Calculated properties

[r2SCAN] Ca4Si2Se7S (Pm, #6), (100) biaxial strain, ε = +1.6%: theoretical E_g^dir = 2.885 eV
[HSE06] ScIn2AlN4 (Amm2, #38), at 15 GPa: theoretical E_g^dir = 2.744 eV
[HSE06] BeAg2PbS4 (I-4, #82): theoretical E_g^dir = 1.060 eV
[RS-DDH] NbRhPb (F-43m): theoretical E_g^dir = 1.227 eV
[DD-RSH-CAM] Ga3AlP4 (Amm2), on the lattice of Ga3AlAs4: theoretical E_g^dir = 1.972 eV
[HSE06] AcAg2BS4 (I222, #23), -2.4% strain applied along the [100] axis: theoretical E_g^dir = 1.554 eV
[HSE06] B2NP (R3m, #160): theoretical E_g^dir = 2.280 eV
[HSE06] ScInAl2N4 (C2/m), -1% biaxial strain in the (001) plane: theoretical E_g^dir = 3.343 eV
[PBEsol] RbLaF4 (P4/mmm, #123): theoretical E_g^dir = 6.509 eV
[HSE06] LiNbO3 (P4mm, #99): theoretical E_g^dir = 4.202 eV, median energy of optical transitions = 9.092 eV [measured: LiNbO3 (R3c): smallest direct gap = 3.8 eV (single crystal, optical absorption)]
[OFR2] CaGa2P2O7 (R32, #155): theoretical E_g^dir = 3.735 eV
[HSE06] ZnGeSe2 (R3m, #160): theoretical E_g^dir = 1.747 eV
[GLLB-SC] CaCdAsH (P63mc, #186), cell parameters taken from CaCdPH: theoretical E_g^dir = 2.545 eV
[HSE06] α-Ge3N4, (11-20) biaxial strain, ε_∥ = +3.6%, ε_⊥ = 0: theoretical E_g^dir = 3.103 eV
[SG4] BeO (P63/m): theoretical E_g^dir = 6.566 eV [measured: BeO (P63mc): band gap = 10.6 eV]
[HISS] TiMoSSe3 (P3m1), +0.8% biaxial strain in the (0001) plane (remark: doubtful): theoretical E_g^dir = 1.342 eV
[PBEsol] LuScAu2O6 (P2/m), +4.5% biaxial strain in the (100) plane, other dimensions held (remark: doubtful: the gap is so narrow that the bands may be crossed or inverted): theoretical E_g^dir = 0.392 eV
[HSE06] hexagonal MoTe2: theoretical E_g^dir = 1.415 eV [measured: smallest direct gap = 1.03 eV (room-temperature photoluminescence)]
[r²SCANh] Cs2NaInI4 (P2/m, #10), (001) biaxial strain, ε_∥ = +3%, ε_⊥ = 0: theoretical E_g^dir = 3.778 eV
[HSE06] InAlP2 (P-4m2), +3% biaxial strain in the (100) plane: theoretical E_g^dir = 1.827 eV [measured: In0.5Al0.5P (zincblende random alloy, F-43m): smallest direct gap = 2.6 eV (film, low-temperature optical absorption)]
[ωB97X] Au4H4SeS3 (Cm, #8), (100) biaxial strain, ε_∥ = -2.4%, ε_⊥ = 0: theoretical E_g^dir = 6.179 eV
[GLLB-SC] Ca4TeSeF4 (Cmmm, #65), (001) biaxial strain, ε = +3%: theoretical E_g^dir = 4.148 eV
[HSE06] chalcopyrite AgAlSe2 (I-42d, #122), +2% strain applied along the [001] axis: theoretical E_g^dir = 2.310 eV, E_strained − E_unstrained = 0.939 meV/atom, uniaxial stress (tension positive) = 0.644 GPa [measured: unstrained AgAlSe2 (I-42d): band gap = 2.7 eV (powder, diffuse reflectance)]
[r²SCANh] BiTlSe3 (R3m, #160), cell parameters taken from BiInSe3: theoretical E_g^dir = 1.282 eV